revPBE run on monoclinic Na6Si3OS8 [P2_1/c, monoclinic] finished: atomic volume = 24 Å3/atom
MS2 run on ZnO finished: atomic volume = 12 Å3/atom [experiment: volume = 11.80 Å³/atom (diffraction)]
rVV10 run on orthorhombic K2SO4 finished: atomic volume = 15 Å3/atom [experiment: volume = 15.17 Å³/atom (50 K, diffraction)]
r²SCAN run on orthorhombic Pd2Al [Pnma, orthorhombic] finished: atomic volume = 14 Å3/atom
vdW-DF3-opt2 run on cubic HoIr [Pm-3m, cubic] finished: atomic volume = 19 Å3/atom [experiment: volume = 19.36 Å³/atom (diffraction)]
r2SCAN+D4 run on UO [Fm-3m] finished: atomic volume = 14 Å3/atom [experiment: volume = 14.89 Å³/atom (diffraction)]
PBEsol run on orthorhombic Bi2WO6 [Pca2_1, orthorhombic] finished: atomic volume = 14 Å3/atom [experiment: volume = 13.53 Å³/atom (296 K, diffraction)]
r2SCAN0 run on CaB3O3(OH)5·4H2O [P21/c] finished: atomic volume = 8 Å3/atom
rev-vdW-DF2 run on galenobismutite (PbBi2S4) finished: atomic volume = 25 Å3/atom [experiment: volume = 25.03 Å³/atom (diffraction)]
r2SCAN-L run on cubic PrAs [Fm-3m, cubic] finished: atomic volume = 28 Å3/atom [experiment: volume = 26.96 Å³/atom (diffraction)]
rVV10 run on triclinic Tl4Nb2S11 [P-1, triclinic] finished: atomic volume = 26 Å3/atom [experiment: volume = 25.44 Å³/atom (diffraction)]
vdW-DF3-opt2 run on beryl (Be3Al2Si6O18) finished: atomic volume = 12 Å3/atom [experiment: volume = 11.64 Å³/atom (diffraction)]